DFT results

| Formula | Space group | System | Theory | Remark | Result | experiment |
|---|---|---|---|---|---|---|
| monoclinic NO2 | P2_1/c | at a pressure of 2 GPa | HSE06+D3 | - | volume 11.6 Å³/atom | NO2 (P21/c) at ambient pressure: volume = 13.54 Å³/atom (228 K, diffraction) |
| CaBaPI | R3m | - | PET-OMat-S+D3(BJ) (machine-learned potential) | without LO-TO splitting | ω_max(Γ) 240 cm-1 | - |
| InGaAl2N4 | Amm2 | - | DFT (PBEsol) | without LO-TO splitting | ω_max(Γ) 723 cm-1 | - |
| HfCa4Ge3O12 | P-1 | - | MACE-MPA-0 (machine-learned potential) | - | volume 11.3 Å³/atom | - |
| ordered Hg0.4Zn0.6S0.2Se0.8 | R3m | - | r2SCAN meta-GGA | doubtful | κph ∥ c at 300 K 0.760 W m⁻¹ K⁻¹ | - |
| CoIrV | P6_3/mmc | under biaxial strain of +0.75% in the (0001) plane | MACE-MPA-0 (machine-learned potential) | - | softest optical mode frequency at q = 0 (negative if unstable) 85.37 cm-1 | - |
| ordered Cd0.8Hg0.2S0.8Te0.2 | Imm2 | under biaxial strain of -1% in the (001) plane | r2SCAN meta-GGA | - | volume 27.2 Å³/atom | - |
| BeO | P4_2/mnm | uniaxial strain ε = +0.5% along [001] | GLLB-SC | - | computed E_gap 10.87 eV | unstrained BeO (wurtzite, P63mc): band gap = 10.6 eV |
| RbSe | Immm | - | HSE06 hybrid DFT | - | computed smallest direct gap 2.372 eV | - |
| VTi2Si3 | Amm2 | under biaxial strain of -1.6% in the (100) plane | r2SCAN meta-GGA | - | unit cell dimension a 3.618 Å; unit cell dimension b 3.684 Å; length of lattice vector c 12.26 Å; density ρ 4.691 g/cc; mean nearest-neighbour distance 2.585 Å; minimum first-shell coordination distance d_min of Ti 2.582 Å | - |
| Ga2ZnMgSr | I-4m2 | at a pressure of 2 GPa | HISS | - | softest optical mode frequency at q = 0 (negative if unstable) 101.4 cm-1 | - |
| MgSrOTe | P6_3mc | - | DFT (PBEsol) | - | softest optical mode frequency at q = 0 (negative if unstable) 52.77 cm-1; one-third of the trace of the high-frequency dielectric tensor 5.009; directionally averaged long-wavelength refractive index 2.238; ne − no -0.161 | - |
| HfSiO4 | P6_3mc | - | MACE-MPA-0 (machine-learned potential) | - | volume 23.4 Å³/atom | HfSiO4 (I41/amd): volume = 10.73 Å³/atom (diffraction) |
| Zn5Se3Te2 | R3m | - | DFT (PBEsol) | without LO-TO splitting | ω_max(Γ) 235 cm-1 | - |
| RuWTiC | P-6m2 | - | SevenNet-l3i5 (machine-learned potential) | - | formation energy per atom -0.36 eV per atom | - |
| InVAsF6 | P3 | - | r2SCAN meta-GGA | doubtful: two programs disagree under PBEsol | mean nearest-neighbour distance 1.960 Å; length of lattice vector c 6.452 Å; average distance from the As site to its 3 nearest neighbors 1.814 Å | - |
| Al4Ga2N5As | Cm | - | LAK | doubtful: it includes the strain energy of another functional's geometry | formation energy per atom -0.93 eV per atom | - |
| PtPd2MnO6 | Cmmm | - | LDA+U | - | computed E_gap 0.00 eV | - |
| Ruddlesden-Popper TiSr2O4 | - | - | DFT (PBEsol) | - | εs 58.7 | static permittivity = 37.4 (Ruddlesden-Popper n=1, ceramic, 300 K, dielectric measurement) |
| ordered Mg2Sn0.5Ge0.5O4 | F-43m | - | DFT (PBEsol) | - | εs 9.4 | - |
| Sc3CoRuNi | I4/mmm | - | SevenNet-l3i5 (machine-learned potential) | - | polycrystalline shear modulus in the Voigt-Reuss-Hill approximation 36.31 GPa; Young's modulus (Voigt–Reuss–Hill average) 99.09 GPa; maximum phonon frequency at Γ (simulation cell) 269.7 cm-1; E_mix (ref. Sc3Ru2Ni and Sc3Co2Ni, both P4/mmm) -24.50 meV/atom; Poisson's ratio νH in the Hill approximation 0.365; polycrystalline longitudinal elastic wave velocity vl 5.275 km/s | - |
| alpha-GeTe | R3m | uniaxial strain ε = +0.5% along [1-100] | r2SCAN meta-GGA | without LO-TO splitting | ω_max(Γ) 157 cm-1 | unstrained GeTe (rhombohedral, R3m): highest zone-centre phonon = 122 cm⁻¹ (A1 mode, Raman) |
| AlN | - | - | DD-RSH-CAM | - | computed E_gap 6.51 eV | band gap = 6.2 eV (adamantine, 300 K) |
| BSi2As | I-42d | - | optB86b-vdW | doubtful: the gap is so narrow that the bands may be crossed or inverted | computed smallest direct gap 0.080 eV | - |